First-principles data

We ran rigid-ion Morse (force field) on Sr7CaTi8O24 (Pm-3m) (+1% biaxial strain in the (111) plane, other dimensions held) and found that its energy relative to the unstrained cell is 3.079 meV/atom and its mean in-plane stress, positive in tension is 4.015 GPa.
We ran HSE06 on ScPb$_{2}$BiO$_{6}$ (scandium lead bismuth oxide) (Fm$\bar{3}$m, #225) and found that its calculated band gap is 3.2 eV.
When Sb$_{2}$SeTe$_{2}$ (R3m, #160) (under uniaxial strain of +1% in the [1$\bar{1}$00] direction) is calculated with r²SCAN+D3(BJ), the calculated band gap is 0.2 eV. As measured, unstrained Sb2SeTe2 (R-3m) has a band gap of 0.34 eV (296 K, optical transmission).
When 1T-PtSe2 (P-3m1) is calculated with PBE, the density of states within about 0.2 eV of the Fermi level is 0.250 states/eV per atom.
We ran PBEsol on dicadmium stannate (Cd$_{2}$SnO$_{4}$) (Fd$\bar{3}$m, #227) and found that its calculated smallest direct gap is 0.156 eV.
We ran PBE on GaAl3As4 (P2/m) (+2% biaxial strain in the (100) plane) and found that its volume is 19 Å³ per atom.
We ran r2SCAN on Fe4Co3 (R3) and found that its density of states within about 0.2 eV of the Fermi level is 0.868 states/eV per atom, its spin polarisation near the Fermi level is -70.43 % and its largest spin moment on one atom is 2.828 μB.
We ran PBEsol on vacancy-ordered double perovskite rubidium hexaiodoplatinate(IV) and found that its formation energy is -1.0 eV per atom.
When GeBi2Ga2Se7 (P-3m1) is calculated with SCAN, the calculated band gap is 0.0 eV.
When PtHgPb$_{4}$ intermetallic (I422, #97) is calculated with revTPSS, the volume is 25 Å³ per atom.
We ran PBE on EuSnN2 (P3m1) (-3% biaxial strain in the (10-10) plane) and found that its density of states within about 0.2 eV of the Fermi level is 1.089 states/eV per atom, its mean Fermi velocity is 0.922 10⁵ m/s, its spin polarisation near the Fermi level is 85.52 %, its largest spin moment on one atom is 6.313 μB, its energy relative to the unstrained cell is 10.55 meV/atom and its mean in-plane stress, positive in tension is -3.031 GPa.
When CuInAsCl (I2$_{1}$2$_{1}$2$_{1}$, #24) is calculated with PET-OMat-S (machine-learned potential), the formation energy is -0.3 eV per atom.